Calculated properties

formula  space group  case  experiment  functional  remark  result
Ga7AlSb8  Pmm2  -0.8% biaxial strain in the (001) plane  -  LDA  -  energy difference ΔE with respect to the unstrained lattice 1.033 meV/atom; half-trace of the in-plane stress tensor (compression negative) -0.764 GPa
RuAl2  Fddd  -  -  MACE-MPA-0 (machine-learned potential)  -  formation enthalpy -0.7 eV/atom
alpha-Si3N4  P31c  +1.5% biaxial strain in the (0001) plane, other dimensions held  -  GGA-PBE  doubtful  hole conductivity effective mass (directional harmonic mean) 1.364 m0; energy difference ΔE with respect to the unstrained lattice 7.657 meV/atom
Cu2ClBr  P3m1  -  -  GW (G₀W₀@PBE)  -  calculated smallest direct gap 1.471 eV
rhombohedral ordered Ta<sub>0.5</sub>Nb<sub>0.5</sub>C  R-3m  -  -  SevenNet-l3i5 (machine-learned potential)  -  formation enthalpy -0.6 eV/atom
TiCrIr2B2  P-62m  -  a = 8.55 Å (X-ray diffraction)  GGA-PBE  -  lattice constant a 8.583 Å; c 3.187 Å
hexagonal AlB<sub>5</sub>As<sub>6</sub>  P-6m2  -  -  PET-OMAD-S+D3(BJ) (machine-learned potential)  -  lowest optical phonon frequency at Γ (imaginary shown as negative) -337.9 cm-1
monoclinic SiGe<sub>2</sub>Sb<sub>4</sub>  P2<sub>1</sub>/m  -  -  GGA-PBEsol  -  average Sb-site bond length (3 nearest neighbors) 2.710 Å
hexagonal Co<sub>6</sub>PtNi  P-6m2  -  -  GGA-PBEsol  doubtful: the cell isn't fully relaxed  formation enthalpy 0.0 eV/atom
rhombohedral barium titanate  -  (0001) plane strained biaxially by +2%, remaining dimensions unchanged  -  PET-OMat-S (machine-learned potential)  -  energy difference ΔE with respect to the unstrained lattice 8.659 meV/atom; half-trace of the in-plane stress tensor (compression negative) 4.814 GPa
MoNbCrN3  Imm2  -  -  GGA-PBEsol  -  calculated energy band gap 0.0 eV
fluorite-type silica  Fm-3m  -  SiO2 (P42/mnm): optical gap = 8.75 eV (single crystal, 290 K, optical absorption threshold)  GGA-PBE  -  calculated smallest direct gap 1.990 eV
tetragonal LaBiAl<sub>2</sub>O<sub>6</sub>  P4/mmm  -  -  SevenNet-l3i5 (machine-learned potential)  -  formation enthalpy -2.7 eV/atom
HfPbSe<sub>2</sub>Te<sub>2</sub>  -  sheet  -  rSCAN  -  average DOS within approximately ±0.2 eV of the Fermi level 0.369 states/eV per atom
trigonal ordered MoSe<sub>1.5</sub>Te<sub>0.5</sub>  P-3m1  -  -  optB86b-vdW  -  formation enthalpy -0.6 eV/atom
molybdenum  -  -  bulk modulus = 272.5 GPa (298 K, isothermal)  CHGNet 0.3.0 (machine-learned potential)  -  B<sub>0</sub> 292 GPa
tetragonal TaCu<sub>2</sub>Al  P4mm  -  -  PET-OMat-S (machine-learned potential)  -  C<sub>44</sub> 107.8 GPa; Poisson's ratio ν<sub>H</sub> in the Hill approximation 0.331; speed of sound (longitudinal, polycrystalline) 4.730 km s⁻¹; aggregate shear-wave velocity V<sub>S</sub> 2.380 km s⁻¹; Debye temperature derived from elastic moduli 328.2 K
tetragonal Sr<sub>2</sub>ZrSnO<sub>6</sub>  I4/m  -  -  TPSS  -  calculated smallest direct gap 4.050 eV
rhombohedral ordered Ge<sub>0.5</sub>Si<sub>0.5</sub>C  R3m  ε<sub>biax</sub> = +1% in the (11-20) plane  -  PBE0@PBE  -  calculated energy band gap 2.8 eV
rhombohedral SrZrN<sub>2</sub>  R-3m  ε<sub>biax</sub> = -0.8% in the (0001) plane  -  PET-MAD-S 1.6 (machine-learned potential)  without LO-TO splitting  ω<sub>max</sub>(Γ) 610 cm-1
monoclinic cesium dihydrogen phosphate  P2<sub>1</sub>/m  -  volume = 14.67 Å³/atom (diffraction)  GGA-PBEsol  -  volume per atom 14 Å3/atom
Cu2O  Pn-3m  at 6 GPa  Cu2O (Pn-3m) at ambient pressure: band gap = 2.17 eV (0 K, direct)  GW (G₀W₀@PBE)  -  calculated energy band gap 1.1 eV
monoclinic Cs<sub>3</sub>Bi<sub>7</sub>Se<sub>12</sub>  Cm  +2% strain applied along the [100] axis  -  GGA-PBE  -  hole conductivity effective mass (directional harmonic mean) 0.299 m0
orthorhombic ordered Ge<sub>0.5</sub>SiSn<sub>0.5</sub>C  Imm2  at p = 6 GPa  -  r²SCAN  -  calculated energy band gap 0.0 eV